First-principles data

[r2SCAN+rVV10] Zr2Ir [I4/mcm] (remark: doubtful: it includes the strain energy of another functional's geometry): ΔH_f = -0.75 eV per atom
[PBEsol] rutile GeO2 [P42/mnm]: average volume per atom = 9.4 Å³ per atom; vs experiment: volume = 9.20 Å³/atom (diffraction)